1. hexagonal perovskite CsMgCl3 (11-20), 7.5 Å thick film: HSE06@PBE calculated band gap 6.0 eV [experiment: bulk CsMgCl3 (P63/mmc): band gap 8.5 eV]
2. ordered Mg0.5Zn0.5O [R3m]: PBEsol calculated band gap 1.4 eV [experiment: Mg0.5Zn0.5O (alloy): band gap 4.5 eV (film)]